We ran DFT (r2SCAN) on wolframite-type ScTaO4 [P2/c] (+1.5% uniaxial strain along [001]) and found that its average volume per atom is 11.8 A^3/atom.

We ran PBEsol+D3(BJ) on zinc-blende ZnS [F-43m] and found that its average volume per atom is 19.1 A^3/atom. In experiments on it, the volume is 19.78 Å³/atom (diffraction).

We ran AM05+U on TiSi2O6 [C2] (-2.4% biaxial strain in the (001) plane) and found that its average volume per atom is 14.8 A^3/atom.

We ran revTPSS on HfZrO4 (hafnium zirconium oxide) [P-4m2] and found that its average volume per atom is 11.2 A^3/atom.

When InAl3N4 (indium aluminum nitride) [P3m1] ((0001)-plane biaxial strain: -1%) is calculated with DFT-PBEsol, the average volume per atom is 11.5 A^3/atom.

When TaCuAl intermetallic [Amm2] (P = 4 GPa) is calculated with DFT-PBEsol, the average volume per atom is 13.9 A^3/atom.

When CaNb2O6 [P42/mnm] (-2.4% biaxial strain in the (001) plane) is calculated with DFT (r2SCAN), the average volume per atom is 12.2 A^3/atom. In experiments on unstrained CaNb2O6 (Pbcn), the volume is 12.41 Å³/atom (diffraction).

When Sr2ZrFeO6 (strontium zirconium iron oxide) [Fm-3m] is calculated with LAK, the average volume per atom is 12.5 A^3/atom.

When CaCl2 (calcium chloride) [Fm-3m] is calculated with CHGNet 0.3.0+D3(BJ) (machine-learned potential), the average volume per atom is 24.8 A^3/atom. Experiment gives CaCl2 (Pnnm) a volume of 28.09 Å³/atom (diffraction).

We ran r2SCAN+D4 on BiSbSe3 [R3m] and found that its average volume per atom is 28.3 A^3/atom.

When CsTlOs4O12 (cesium thallium osmium oxide) [I-4m2] is calculated with DFT-PBEsol, the average volume per atom is 14.3 A^3/atom.

We ran DFT-PBEsol on InAlO3 (indium aluminum oxide) [R-3c] and found that its average volume per atom is 10.0 A^3/atom.

We ran DFT (LDA) on Sn4C3Ge [P-4m2] and found that its average volume per atom is 17.7 A^3/atom.

When Y2Sc2GaN5 (yttrium scandium gallium nitride) [R3m] ((0001)-plane biaxial strain: -2%) is calculated with DFT-PBEsol, the average volume per atom is 11.7 A^3/atom.

We ran PET-MAD-S 1.6+D3(BJ) (machine-learned potential) on 1T-SnSe2 [P-3m1] and found that its average volume per atom is 26.1 A^3/atom. Experimentally, it has a volume of 25.64 Å³/atom (diffraction).

We ran PBE+D3(BJ) on Se [Pbam] and found that its average volume per atom is 23.3 A^3/atom. Measurements on Se (P21/c) find a volume of 30.28 Å³/atom (diffraction).